Computed values

BaSrMg4Bi4 (No. 164), (1+1) SL by MACE-MPA-0 (machine-learned potential) => arithmetic mean of the Voigt and Reuss shear moduli 20.33 GPa, Young's modulus (Voigt–Reuss–Hill average) 50.90 GPa, single-crystal elastic constant C11 63.78 GPa, single-crystal elastic constant C12 21.78 GPa, single-crystal elastic constant C13 22.23 GPa, single-crystal elastic constant C33 49.41 GPa
CoNiPd (No. 156) by PET-OMat-S (machine-learned potential) => arithmetic mean of the Voigt and Reuss shear moduli 81.39 GPa, Young's modulus (Voigt–Reuss–Hill average) 212.5 GPa, single-crystal elastic constant C11 314.4 GPa, single-crystal elastic constant C12 131.7 GPa, single-crystal elastic constant C13 102.4 GPa, single-crystal elastic constant C33 333.8 GPa
Th2N2BrCl (No. 99), (1+1) SL by DFT-PBEsol => static dielectric constant ε0 22.1
ordered In0.5Ga0.5S, atomically thin sheet, bilayer, 180° twist, S on top of S by PBE+D3(BJ) (remark: doubtful) => IP 6.42 eV
SnSe2, sheet, two layers, turned 180°, Se over Se by r2SCAN+D3(BJ) => IP 6.31 eV
Mo2TeSSe2 (No. 160), (1+1) SL by optB88-vdW => single-crystal elastic constant C44 12.73 GPa, νH 0.245
SnSSe (No. 24) by DFT-PBE => ρ_calc 3.883 g/cc, mean nearest-neighbor separation 2.484 Å, lattice constant a 6.093 Å, b lattice parameter 6.345 Å, length of lattice vector c 10.16 Å, mean separation ⟨d⟩ between tin and its 4 closest neighbors 2.505 Å
Fe2SiP (No. 26) by SevenNet-l3i5 (machine-learned potential) => enthalpy of formation -0.55 eV per atom
Nb2W4IrPt (Pm) by DFT (LDA) => enthalpy of formation -0.15 eV per atom
MoTe2, atomically thin sheet, bilayer, parallel stacking, Te over Te by DFT (LDA) => IP 5.14 eV
Pb3CdTe2Se2 (No. 8), (1+1) SL by DFT (LDA) (remark: doubtful) => me* 0.16 m₀
LiAgF (P2/m), 1 + 1 superlattice by SCAN (remark: doubtful: it includes the strain energy of another functional's geometry) => enthalpy of formation -1.69 eV per atom
Zn2Cd2S2TeSe (No. 42), (1+1) SL by PET-OMAD-S (machine-learned potential) => bulk modulus B 57 GPa
hcp Ag (No. 194) by r2SCAN+D3(BJ) => density of states within about 0.4 eV of the Fermi energy 0.261 states/eV per atom
cubic LaTiO3 (Pm-3m) by DFT-r2SCAN => density of states within about 0.4 eV of the Fermi energy 0.399 states/eV per atom
InGa2N3 (Imm2) by PBEsol+D3(BJ) => computed band gap 0.58 eV
Cd3HgSe2Te2 (No. 156) by PET-MAD-S 1.6 (machine-learned potential) => arithmetic mean of the Voigt and Reuss shear moduli 12.62 GPa, Young's modulus (Voigt–Reuss–Hill average) 34.38 GPa, single-crystal elastic constant C11 58.59 GPa, single-crystal elastic constant C12 34.71 GPa, single-crystal elastic constant C13 29.08 GPa, single-crystal elastic constant C33 71.60 GPa
SnGeSeTe (No. 99) by DFT-PBEsol (remark: doubtful: the gap is so narrow that the bands may be crossed or inverted) => computed band gap 0.08 eV
TiSnSe4 (No. 156) by SevenNet-l3i5+D3(BJ) (machine-learned potential) => enthalpy of formation -0.71 eV per atom
InSb by DFT-r2SCAN => estimated Vickers hardness (empirical correlation) 3.287 GPa, longitudinal sound speed in the polycrystalline material 3.572 km/s, transverse wave speed cT in a polycrystalline solid 1.975 km/s, elastic-constant Debye temperature TD 199.9 K [measured: microindentation hardness = 225 kgf/mm², longitudinal speed of sound = 3.7 km/s, transverse speed of sound = 1.91 km/s (293 K), Debye temperature = 206 K (calorimetric)]
chalcopyrite MgGeAs2 by GLLB-SC => me* 0.11 m₀
MoSSe, atomically thin sheet by DFT-r2SCAN (remark: doubtful) => IP 5.46 eV
Pd2CoNiSi4 (P4mm), 1 + 1 superlattice by optB88-vdW => density of states within about 0.4 eV of the Fermi energy 0.325 states/eV per atom
NbWSeSTe2 (P3m1), 2 + 2 superlattice by DFT (LDA) => atomic volume 21.8 Å^3/atom
MnSTe (No. 10) by rev-vdW-DF2 => density of states within about 0.4 eV of the Fermi energy 0.540 states/eV per atom, near-EF spin polarization -24.17 %, maximum spin magnetic moment on a single atom 2.794 Bohr magnetons
AlGaPAs (No. 115), (2+2) SL by DFT-PBEsol => ρ_calc 3.912 g/cc, mean nearest-neighbor separation 2.394 Å, lattice constant a 3.936 Å, length of lattice vector c 11.11 Å, mean separation ⟨d⟩ between aluminum and its 4 closest neighbors 2.411 Å, mean separation ⟨d⟩ between gallium and its 4 closest neighbors 2.406 Å
Ga3AlSb2As2 (No. 38), (1+1) SL by DFT-r2SCAN => computed band gap 0.44 eV
ordered CdTe0.5Se0.5 (No. 12) by DFT-PBE => atomic volume 26.4 Å^3/atom
Hf2SiGeO8 (No. 65), (1+1) SL by DFT-PBEsol => harmonic average of the effective mass of holes over crystal directions 1.670 m₀
CdAlGaS4 (P2), 2 + 2 superlattice by DFT-PBE => enthalpy of formation -0.83 eV per atom
MgSiO3 (C2/m) by revPBE => atomic volume 9.7 Å^3/atom [measured: MgSiO3 (Pbca): volume = 10.43 Å³/atom (diffraction)]
CsLuS2 (R-3m) by BLYP => harmonic average of the effective mass of holes over crystal directions 0.561 m₀